{"compound": "Nb4Ni", "space_group": "Fmmm", "system": "at 12 GPa", "method": "hybrid DFT (HSE06)", "remark": "without LO-TO splitting", "maximum zone-center phonon frequency (no LO-TO splitting) [cm-1]": 268}
{"compound": "monoclinic MoPt₂Se₄Te₂", "space_group": "C2/m, monoclinic", "method": "rVV10", "remark": "without LO-TO splitting", "maximum zone-center phonon frequency (no LO-TO splitting) [cm-1]": 192}
{"compound": "tetragonal LaZnSi", "space_group": "I4₁md, tetragonal", "method": "hybrid DFT (HSE06)", "remark": "without LO-TO splitting", "maximum zone-center phonon frequency (no LO-TO splitting) [cm-1]": 314}
{"compound": "rhombohedral Ta₄W", "space_group": "R3̄m, rhombohedral", "method": "hybrid DFT (HSE06)", "remark": "without LO-TO splitting", "maximum zone-center phonon frequency (no LO-TO splitting) [cm-1]": 175}
{"compound": "tetragonal dinickel boride (Ni₂B)", "space_group": "I4/mcm, tetragonal", "system": "+2.4% uniaxial strain along [001], other dimensions held", "method": "HISS", "remark": "without LO-TO splitting", "maximum zone-center phonon frequency (no LO-TO splitting) [cm-1]": 443}
{"compound": "TiRuRhSn", "space_group": "F-43m", "method": "PET-MAD-S 1.6 (machine-learned potential)", "remark": "without LO-TO splitting", "maximum zone-center phonon frequency (no LO-TO splitting) [cm-1]": 226}
{"compound": "B6C", "space_group": "R-3m", "method": "DFT (PBEsol)", "remark": "without LO-TO splitting", "maximum zone-center phonon frequency (no LO-TO splitting) [cm-1]": 1209}
{"compound": "NO2", "space_group": "P-1", "system": "at 4 GPa", "method": "rVV10", "remark": "without LO-TO splitting", "maximum zone-center phonon frequency (no LO-TO splitting) [cm-1]": 1662, "measured": "NO2 (Im-3) at ambient pressure: highest zone-centre phonon 1724 cm⁻¹ (Raman)"}
{"compound": "tetragonal Zr₂Ti₂PbSn", "space_group": "I4mm, tetragonal", "method": "DFT (PBEsol)", "remark": "without LO-TO splitting", "maximum zone-center phonon frequency (no LO-TO splitting) [cm-1]": 276}
{"compound": "orthorhombic Mo₂RhCo", "space_group": "Pmmm, orthorhombic", "system": "+3.6% uniaxial strain along [001]", "method": "DFT (r2SCAN)", "remark": "without LO-TO splitting", "maximum zone-center phonon frequency (no LO-TO splitting) [cm-1]": 218}
{"compound": "monoclinic chromium(II) diphosphate (Cr₂P₂O₇)", "space_group": "C2/m, monoclinic", "method": "DFT (PBEsol)", "remark": "not the ground state; without LO-TO splitting", "maximum zone-center phonon frequency (no LO-TO splitting) [cm-1]": 1107}
{"compound": "In2Al3PAs4", "space_group": "I-4m2", "system": "+3.6% shear strain between [001] and [100]", "method": "DFT (r2SCAN)", "remark": "without LO-TO splitting", "maximum zone-center phonon frequency (no LO-TO splitting) [cm-1]": 413}